At the r²SCAN+D3(BJ)-ATM level, Na2PtS2 in Immm shows a V/N of 19.5 Å³ per atom.

At the PBEsol level, a two-dimensional structure of ditungsten trinitride shows a N(E) within ~0.4 eV of EF of 0.395 states/eV per atom.

At the HSE06+D3(BJ) level, TaW3SSe7 in Cm (remark: doubtful: a reported test of magnetic order or of stability may not show what is said of it) shows a N(E) within ~0.4 eV of EF of 0.191 states/eV per atom.

According to r2SCAN, a substitutional arsenic impurity at the phosphorus site (As_P) (site 4 of 4) in Zr7P4 in P-1 (1 out of 16) has an a-axis length of 3.633 Å, a unit-cell parameter b of 8.143 Å, a unit cell dimension c of 14.84 Å, a mean dopant-site bond length (CN = 8) of 2.798 Å and a change in cell volume per atom of 0.439 %.

According to r2SCAN, AlGa3Se3S2 in Cm has an average distance d_avg from Al to the 6 nearest atoms of 2.543 Å and an average distance d_avg from Ga to the 6 nearest atoms of 2.667 Å.

At the HSE06+D3(BJ) level, a two-dimensional structure of Ti2Mo3S10 in Cm (1 monolayer) shows a CBM depth below vacuum of 6.24 eV.

At the SCAN+rVV10 level, the (100) surface of LaPt2Ge in Cmcm (10.2 Å thick film) shows a N(E) within ~0.2 eV of EF of 0.508 states/eV per atom.

According to r2SCAN, a substitutional antimony impurity at the tin site (Sb_Sn) in CoB2SnO6 in R-3 (1 out of 4) has a computed largest energy gap near the Fermi level of 0.798 eV and a computed ε(lowest unoccupied) − ε(highest occupied) of 0.308 eV.

According to r2SCAN, a substitutional silicon impurity at the indium site (Si_In) in Au5InGe in P4/mmm (1 out of 4) has a N(E) within ~0.4 eV of EF of 0.302 states/eV per atom.

According to PET-OMAD-S (machine-learned potential), MgTaCu4 in F-43m has a V/N of 13.4 Å³ per atom.

According to r²SCAN+SOC, Ru5Pt2 in Immm has a N(E) within ~0.2 eV of EF of 1.000 states/eV per atom.

According to PBEsol, Ti3TaRu4 in P4/mmm has a formation enthalpy of -0.65 eV atom⁻¹.

According to LDA, a neutral scandium monovacancy (V_Sc) (site 4 of 4) in Sc5In2AlN8 in C222 (vs. pure elements, 48 atoms/cell) (remark: doubtful: it includes the strain energy of another functional's geometry) has a formation energy E_f of 9.42 eV.

At the PBEsol level, the (100) surface of LaRhNiSnAs in P4/nmm (12.8 Å thick film) shows a N(E) within ~0.2 eV of EF of 0.684 states/eV per atom.

At the r2SCAN level, a substitutional lead impurity at the manganese site (Pb_Mn) (site 2 of 2) in CrMn3S6 in R-3 (1 out of 9) shows a ΔE_sub of 2.27 eV.

According to HSE06, BaZrP2 in R-3m (remark: doubtful: it includes the strain energy of another functional's geometry) has a formation enthalpy of -1.31 eV atom⁻¹.

According to PBEsol+DMFT, the (100) surface of ScInCrF6 in C2 (11.6 Å thick film) has a computed bandgap of 3.17 eV.

At the BLYP level, the (11-20) surface of HfTiNbN3 in P3m1 (7.7 Å thick film) (remark: doubtful: it includes the strain energy of another functional's geometry) shows a γ_surf of 2.08 J/m².

At the r2SCAN level, the (010) surface of silver selenide in Pnma (7.2 Å thick film) shows an average nearest-neighbor distance of 2.657 Å, a slab thickness between the outermost nuclei of 5.097 Å and a shortest interatomic distance of 2.603 Å.

According to PET-OMAD-S (machine-learned potential), InAlTe3 in Cc has a GH of 15.08 GPa, a VRH-averaged elastic modulus E of 36.83 GPa, a Poisson's ratio (Voigt–Reuss–Hill average) of 0.221, a longitudinal sound velocity vl (polycrystalline) of 2.821 km s⁻¹, a vt (polycrystal) of 1.688 km s⁻¹ and a Debye temperature from elastic constants of 173.5 K.

According to r²SCAN+SOC, the (100) surface of KTlS in P21/m (16.7 Å film) has a CBM depth below vacuum of 1.73 eV.

At the r2SCAN level, Ni3Fe in R-3m shows a V/N of 10.9 Å³ per atom. In the lab, Ni3Fe (Pm-3m) shows a volume of 11.14 Å³/atom (diffraction).

At the optPBE-vdW level, Sc4Rh2NiGa in R-3m shows a N(E) within ~0.4 eV of EF of 0.623 states/eV per atom.

According to HSE06, the (10-10) surface of TaCrAlC in P63mc (12.9 Å film) has a workfunction of 4.27 eV.